{"formula": "HgCdSeTe", "sg": "P3m1", "xc": "r2SCAN", "lowest Γ-point phonon frequency excluding acoustic modes (imaginary reported as negative) [cm^-1]": 24.83}
{"formula": "Mg4SnSiO8", "sg": "P3m1", "xc": "r2SCAN", "me* [m0]": 0.45}
{"formula": "Sc2GeSiO7", "sg": "Cm", "xc": "PBEsol", "computed bandgap [eV]": 4.50}
{"formula": "ZrMoN2", "sg": "C2/m", "case": "+1.6% biaxial strain in the (001) plane, other dimensions held", "xc": "LDA", "computed bandgap [eV]": 0.00}
{"formula": "Cu2SnP2Cl2", "sg": "Fmm2", "case": "lattice fixed to that of Cu2GeP2Cl2", "xc": "WC", "computed bandgap [eV]": 0.00}
{"formula": "TiTaSi4", "sg": "F222", "case": "uniaxial [100] strain of +3%", "xc": "r2SCAN", "lattice constant a [angstrom]": 4.931, "lattice parameter b [angstrom]": 8.290, "lattice constant c [angstrom]": 8.529, "mass per unit volume [g/cm3]": 6.500, "mean distance to the closest neighbouring atom [angstrom]": 2.541, "minimum first-shell distance around Ta [angstrom]": 2.588}
{"formula": "Zr2NiCo3", "sg": "R-3m", "xc": "EAM (force field)", "volume per atom [A^3/atom]": 13.8}
{"formula": "CdIn2GeO6", "sg": "P-6m2", "xc": "optB88-vdW", "density of states N(E) averaged over approximately EF ± 0.2 eV [states/eV per atom]": 0.082}
{"formula": "LiNbSe3", "sg": "R-3c", "xc": "PBE", "remark": "doubtful", "density of states N(E) averaged over approximately EF ± 0.2 eV [states/eV per atom]": 0.167}
{"formula": "InGa6AlN8", "sg": "Cm", "case": "uniaxial [100] strain of -1.5%", "xc": "PET-OMAD-S (machine-learned potential)", "volume per atom [A^3/atom]": 11.7}
{"formula": "CaCo2O4", "sg": "Fd-3m", "xc": "WC", "computed min. direct gap [eV]": 1.039}
{"formula": "copper cobaltite", "sg": "Fd-3m", "case": "under biaxial strain of +0.8% in the (001) plane", "xc": "PBE", "highest spin moment of any atom [μ_B]": 0.267, "ΔE vs. the undeformed cell [meV/atom]": 0.524, "half-trace of the in-plane stress tensor (compression negative) [GPa]": 1.287}
{"formula": "scheelite-type AgTcO4", "sg": "I41/a", "case": "+1% uniaxial strain along [001]", "xc": "r2SCAN+SOC", "computed min. direct gap [eV]": 1.824}
{"formula": "YHf2Zr", "sg": "Pmm2", "xc": "PBEsol", "lattice constant a [angstrom]": 3.246, "lattice parameter b [angstrom]": 5.130, "lattice constant c [angstrom]": 5.666, "mass per unit volume [g/cm3]": 9.453, "mean distance to the closest neighbouring atom [angstrom]": 3.144, "minimum first-shell distance around Hf [angstrom]": 3.119}
{"formula": "AlGa3PAs3", "sg": "Pm", "xc": "GFN1-xTB (tight binding)", "volume per atom [A^3/atom]": 23.0}
{"formula": "Mn2PtNi", "sg": "Cmmm", "xc": "PBE", "magnetic moment per atom [μ_B/atom]": 2.14}
{"formula": "cubic perovskite lead hafnate", "xc": "MACE-MPA-0 (machine-learned potential)", "compression modulus [GPa]": 172, "expt.": "PbHfO3 (orthorhombic perovskite, Pbam): bulk modulus 142 GPa"}
{"formula": "NbZrO4", "sg": "Pc", "xc": "PBEsol", "lattice constant a [angstrom]": 4.979, "lattice parameter b [angstrom]": 5.168, "lattice constant c [angstrom]": 5.031, "mass per unit volume [g/cm3]": 6.366, "mean distance to the closest neighbouring atom [angstrom]": 2.056, "angle β between the conventional lattice vectors a and c [°]": 90.58}
{"formula": "SnGe7", "sg": "Amm2", "case": "uniaxial [100] strain of +2%", "xc": "PBE", "density of states N(E) averaged over approximately EF ± 0.2 eV [states/eV per atom]": 0.045}
{"formula": "cuprous chromite", "sg": "R-3m", "xc": "PBE", "remark": "not the ground state", "volume per atom [A^3/atom]": 11.2, "expt.": "volume 10.91 Å³/atom (diffraction)"}
{"formula": "copper tungsten sulfide", "case": "nanosheet, +4% in-plane biaxial strain", "xc": "rev-vdW-DF2", "remark": "without LO-TO splitting", "highest Γ-point phonon frequency [cm^-1]": 440}
{"formula": "TaHfSi2", "sg": "R-3m", "xc": "MACE-MPA-0 (machine-learned potential)", "lowest Γ-point phonon frequency excluding acoustic modes (imaginary reported as negative) [cm^-1]": 98.42}
{"formula": "PZT 50/50", "sg": "P4mm", "xc": "PBE", "computed bandgap [eV]": 1.81}
{"formula": "Pt2MnGa", "sg": "Fm-3m", "xc": "r2SCAN", "volume per atom [A^3/atom]": 14.8}